Simulation summary

| formula | space group | system | experiment | method | remark | result |
|---|---|---|---|---|---|---|
| amorphous Si₃N₄ film surface with NH₂ and NH site densities of 4.3 and 4.3 nm⁻², respectively | - | reaction [C2H2O2]H* + RuO4 → [C2H2O2]ORuO2(OH)* at a full inhibitor layer of acetic acid (bound by AcOH + NH2* → C2H3O2* + NH3; 4.3 per nm²), less one molecule per cell,, 1.16 nm² supercell | - | HSE06-D3(BJ)//r2SCAN+rVV10 | not checked against measurements; its edge-sharing tetrahedra may be unusually reactive; one patch of a glass that a learned potential made; the slab has a lower form | energy of the adsorbed products relative to the separated reactants -1.71 eV |
| Zn at the Σ11 (113)[1-10] symmetric tilt grain boundary in fcc Cu | - | substituting for Cu, 3.14 solute atoms per nm² | - | LAK + Landauer transport | the same calculation in r2SCAN missed its lab check on pure metals' clean boundaries; may not be converged | ΔRA relative to the clean boundary 0.0138 fΩ m²; AR 0.0808 fΩ m²; electron reflection coefficient R (mean) 8.38 %; ballistic Landauer conductance per unit area 1.037 ×10¹⁵ S/m² |
| hydrolytic Si–O bond scission of SiF₃-OH by H₃O⁺ in aqueous acid | - | 3 additional explicit H₂O, etchant at 1 mol L⁻¹, associative reaction path | - | LC-ωPBE-D3(BJ)/SMD//B3LYP-D4 | this method missed its lab check; the change with temperature is unreliable; probably too high, as the hydronium must stay beside the bond | log10 of the pseudo-first-order Eyring rate constant per bond in s⁻¹ at 80 °C and 1 mol/L etchant 1.1; log10 of the pseudo-first-order Eyring rate constant per bond in s⁻¹ at 160 °C and 1 mol/L etchant 1.1 |
| tetragonal (P42/nmc) HfO2 with Sc on 6.25% of the cation sites and compensating vacancies on 1.56% of the O sites | - | stress-free, one quasi-random Hf30Sc2O63 cell | - | r2SCAN+rVV10 | - | average Bader charge per Sc atom 2.13 e; average Bader charge per Hf atom 2.74 e; average Bader charge per O atom -1.37 e |
| amorphous In-Ga-Zn oxide (In:Ga:Zn = 1:1:2) | - | O atom (bonded to 2 In and 2 Zn; 3.05 Å from the defect) at an O vacancy holding two H (charge +2; as one H on metal and a hydroxyl; the missing O was bonded to 2 In and 2 Zn; nearest metals Zn at 1.8 Å, In at 2.1 Å, In at 2.4 Å, Zn at 3.0 Å and Ga at 3.4 Å) | - | r²SCAN | not checked against measurements; a learned potential made the glass; without the cell's charged background, about 0.2 eV higher per unit of positive charge; with the core hole its sign may differ | O 1s binding energy shift in the initial-state approximation, relative to the O mean in the pristine film 0.18 eV; initial-state O 1s core-level binding energy shift relative to the same atom in the defect-free structure 0.11 eV |
| amorphous LaAlO3 | - | reaction La-O + NH3 → La-NH2 + H-O of one molecule with one La-O bond, at one 2.37 Å bond picked for a low product, with the attacked La bonded to 6 O, and the leaving O to 4 La at angles of 96°, 115° and 138° to the bond | - | r2SCAN+rVV10 | this method missed its lab check on reaction energies; a learned potential made the glass; other bonds change too; the search is unsure in glasses with a metal; the attacked bond doesn't fully break | G(products) − G(reactants) at 25 °C with each gas at 1 bar -0.24 eV; G(products) − G(reactants) at 400 °C with each gas at 1 bar 0.39 eV; G(products) − G(reactants) at 900 °C with each gas at 1 bar 1.17 eV |
| clean NiSi(010) (Pnma setting, b the shortest axis) | - | surface Ni atom (bonded to 4 Si, and to S of the adsorbate; 0.2 Å above the adsorbate-free surface's top heavy atom) beside reacted SF6 (split into F3S (on Ni) and 3 × F (on Si)), coverage = 0.89/nm2 | - | PBEsol ΔSCF on r2SCAN+rVV10 geometries | its lab check passed, but had no case like this; the thin slab distorts; the surface is metastable, as it has a lower form; its calibration, in a metal, may not carry over; other products may be lower | BE(Ni 2p3/2) relative to the Fermi edge with single-line experimental calibration 854.02 eV |
| Si(110) with an overlayer of SiO₂ | - | Si atom (bonded to 1 O at 1.68 Å and 3 Si at 2.30 to 2.33 Å; 3.9 Å from the defect's centre; 1.1 Å into the Si from the interface) at a Si vacancy (charge -1; spin moment 1 μB; 1.0 Å into the Si from the interface) in a stack | - | r2SCAN ΔSCF on HSE06 geometries | atoms' shifts narrowly missed their lab check; one small model of the interface; the mean of any spin-split line; the frozen core made Si's shifts 12% too large in test molecules | Si 2p core-level shift relative to the mean binding energy inside defect-free Si 0.19 eV |
| CH₂CHCH₂* ⟶ CH₂CHCH* + H* at the Ni-terminated (100) facet of δ-phase Ni₂Si (lattice constants b < a < c) | - | - | - | rev-vdW-DF2 | not checked against measurements | reaction energy with each species adsorbed separately 0.63 eV |
| RbAu₃Ga₂ | Pnma | b < c < a | a = 13.384, b = 5.577, c = 7.017 Å (293 K, diffraction, on the paper's own axes) | r²SCAN | - | lattice parameter along the a axis 13.436 Å; b lattice parameter 5.631 Å; cell parameter along the c axis 7.041 Å |
| AlN(10-10), with one NH2 on each top Al and one H on each top N | - | Al atom (in C4H10AlO; bonded to O and C, and to 2 N of the surface) of the adsorbed product of the step N-H* + AlMe2(OiPr) → N-AlMe(OiPr)* + CH4, coverage 1.08 per nm² | - | HSE06 ΔSCF on r2SCAN+rVV10 geometries | its lab check passed, but had no case like this; the product may have lower forms | Al 2p3/2 binding energy shift relative to the substrate peak 0.16 eV |
| alpha-GeSe | - | Ga substituting for Ge (GaGe) | - | DD-RSH-CAM | this method missed its lab check | highest thermodynamically stable charge state 1 e; lowest thermodynamically stable charge state -1 e |
| gas-phase dissociation SnMe3(SMe) → SnMe2(SMe) + CH3 | - | - | - | r2SCAN-D4//ωB97X-D3(BJ) | not checked against measurements | 0 K bond dissociation energy 2.57 eV |
| monoclinic ZrO₂ | - | N substituting for O (NO), substitutional on Wyckoff letter e (multiplicity 4), CN(Zr) = 3, CN(O) = 1, overall mean neighbour distance 2.21 Å | - | r²SCAN | this charge state isn't settled | Bader charge of the N atom in charge state +3 -0.27 e |
| amorphous InGaZnO_x (In/Ga/Zn molar ratio 3/1/1) | - | In atom (bonded to 5 O; to 6 O without the defect; 2.42 Å from the defect) at an O vacancy (charge +2; the missing O was bonded to 2 In and 2 Zn; nearest metals Zn at 2.2 Å, In at 2.4 Å, In at 2.5 Å, Zn at 2.7 Å and Ga at 3.4 Å) | - | r²SCAN | such values missed their lab check, which had only other elements; a learned potential made the glass | QCC C_Q for In-115 160 MHz; electric field gradient asymmetry parameter 0.79 |
| Al3Sc | Pm-3m | B migration by the interstitial mechanism | - | r2SCAN+rVV10 on rescaled r2SCAN geometries | not checked against measurements | classical energy barrier to three-dimensional migration (no ZPE) 1.70 eV; energy barrier to diffusion in 3D with zero-point vibrational energy from r2SCAN 1.66 eV |